Calculated properties

When LaCu₂BiO₂Se₂ in P4mm (+0.5% biaxial strain in the (100) plane) is calculated with rMS-RPBEl, the energy difference ΔE with respect to the unstrained lattice is 0.206 meV atom⁻¹ and the ⟨σ∥⟩ (tension positive) is 0.743 GPa.
When TaMo5Rh2 in P-4m2 is calculated with HSE06 (remark: doubtful), the DOS near EF (about ±0.2 eV) is 0.903 states/eV per atom.
When La₈AgAuAl₂ in I4/mmm is calculated with r2SCAN+SOC, the DOS near EF (about ±0.4 eV) is 0.972 states/eV per atom.
We ran LDA on BaAu₂ in P6/mmm and found that its volume is 27 Å^3/atom. Measurements on it find a volume of 27.44 Å³/atom (diffraction).
We ran PBEsol on InGa₄Al₃Sb₈ in R3m and found that its frequency of the lowest Γ-point optical mode (negative values denote imaginary frequencies) is 22.27 cm-1, its average lattice thermal conductivity at 300 K is 12.67 W/(m K), its lattice contribution to the thermal conductivity normal to the c axis at 300 K is 14.36 W/(m K), its κL along the c axis at 300 K is 9.291 W/(m K) and its Tr(κL)/3 at 300 K with zero isotopic mass variance is 12.84 W/(m K).
When chalcopyrite ZnSnAs₂ (+1% biaxial strain in the (001) plane, other dimensions held) is calculated with HSE12s, the theoretical minimum direct band gap is 0.707 eV, the energy difference ΔE with respect to the unstrained lattice is 1.926 meV atom⁻¹ and the ⟨σ∥⟩ (tension positive) is 1.345 GPa. In the lab, unstrained ZnSnAs2 (I-42d) shows a band gap of 0.7 eV (polycrystal, thermal gap from Arrhenius slope of high-temperature conductivity).
We ran PET-OMat-S (machine-learned potential) on AuPbSb in F4̄3m and found that its volume is 28 Å^3/atom.
We ran evGW0@r2SCAN on KCN in Pnma and found that its theoretical electronic band gap is 9.7 eV.
We ran PBEsol on AgIrZn2 in I-4m2 and found that its compression modulus is 167 GPa.
We ran r²SCAN on LiLu2NbO6 in R3 (on the lattice of LiSc2NbO6) and found that its frequency of the lowest Γ-point optical mode (negative values denote imaginary frequencies) is 120.6 cm-1, its mean electronic dielectric constant ε∞ is 4.228, its static refractive index n(0) averaged over directions is 2.056 and its birefringence n∥ − n⊥ relative to the optic axis is -0.044.
When Ti₃MoC₃N in R3m is calculated with rMS-RPBEl, the DOS near EF (about ±0.2 eV) is 0.370 states/eV per atom.
We ran PBEsol on ordered AlSb₀.₆As₀.₄ in Cm (remark: without LO-TO splitting) and found that its maximum zone-center phonon frequency (no LO-TO splitting) is 342 cm-1.
When GaAlAsBi in Pmc2₁ is calculated with r²SCAN, the crystallographic density Dx is 5.812 g/cm3, the mean nearest-neighbour distance is 2.540 Å, the lattice parameter along the a axis is 4.240 Å, the b-axis lattice constant is 7.343 Å, the unit-cell parameter c is 6.986 Å and the avg. NN distance at the Bi site (4 neighbors) is 2.718 Å.
When SrCaZnAs2 in Cmc21 is calculated with PBEsol, the average electron effective mass is 0.29 m₀.
When SrSnO₃ in Pm3̄m (at 10 GPa) is calculated with rSCAN, the volume is 13 Å^3/atom. When SrSnO3 (Pnma) at ambient pressure is measured, the volume is 13.13 Å³/atom (diffraction).
When SiAsH in R3m is calculated with r2SCAN+D3(BJ), the crystallographic density Dx is 3.007 g/cm3, the mean nearest-neighbour distance is 1.775 Å, the lattice parameter along the a axis is 3.658 Å and the avg. NN distance at the As site (3 neighbors) is 2.359 Å.
When Sr₃CaSiGeO₈ in C2 is calculated with MACE-MPA-0 (machine-learned potential), the polycrystalline transverse sound velocity is 2.873 km/s and the Debye temperature from elastic constants is 382.7 K.
We ran PBEsol on TeSe₃O₈ in C2 and found that its Debye temperature from elastic constants is 276.2 K.
When ordered In₀.₄Al₀.₆P in R3m is calculated with PBEsol, the static relative permittivity is 12.
When AgCd₂AlS₄ in I4̄2m (on the lattice of AgHg2AlS4) is calculated with HSE06, the theoretical electronic band gap is 2.5 eV.
When TaMo₄ in I4/m (+2.4% biaxial strain in the (001) plane) is calculated with PBEsol, the frequency of the lowest Γ-point optical mode (negative values denote imaginary frequencies) is 146.2 cm-1.
When PtZn₂Cu in Cmmm is calculated with PET-OMat-S (machine-learned potential), the frequency of the lowest Γ-point optical mode (negative values denote imaginary frequencies) is 71.40 cm-1.
When CsC₂O₂ in C2/m (-2.4% uniaxial strain along [010]) is calculated with r²SCAN, the energy difference ΔE with respect to the unstrained lattice is 0.965 meV atom⁻¹ and the σ_uniaxial (tensile > 0) is -0.679 GPa.
When ScTiCo₂ in Cmmm is calculated with r2SCAN+rVV10 (remark: doubtful), the DOS near EF (about ±0.4 eV) is 0.393 states/eV per atom, the spin polarization ratio near the Fermi energy is 58.46 % and the maximum local spin moment is 1.248 μB.
When HfNbGe2 in R-3m is calculated with BEEF-vdW, the ΔEf is -0.3 eV atom⁻¹.
When Zr2InMg in P4/mmm (on the lattice of Zr2InAl) is calculated with WC, the DOS near EF (about ±0.2 eV) is 0.870 states/eV per atom and the average Fermi velocity is 3.204 10⁵ m/s.
We ran rVV10 on HfSnPtSe5S in P1 and found that its average electron effective mass is 0.52 m₀.
We ran HSE06+BSE on AlLuO₃ in P6̄m2 (remark: doubtful) and found that its lowest direct exciton binding energy is 0.849 eV and its refractive index at λ = 589 nm from the Bethe–Salpeter equation is 1.893. Experiment gives AlLuO3 (Pnma) a refractive index of 1.94 (single crystal, at 365 nm, Ce-activated).
We ran Stillinger-Weber (force field) on zinc-blende CdTe (remark: without LO-TO splitting) and found that its maximum zone-center phonon frequency (no LO-TO splitting) is 170 cm-1. In the lab, it shows a highest zone-centre phonon of 141 cm⁻¹ (Raman scattering).
When Sn₂PbSi in P3m1 (at 4.5 GPa) is calculated with HSE06, the volume is 30 Å^3/atom.
When YZn₃ in Pm3̄m is calculated with TM, the DOS near EF (about ±0.2 eV) is 0.777 states/eV per atom and the average Fermi velocity is 5.038 10⁵ m/s.
When LaZn₃Si in P4mm is calculated with LDA (remark: doubtful: it includes the strain energy of another functional's geometry), the ΔEf is -0.4 eV atom⁻¹.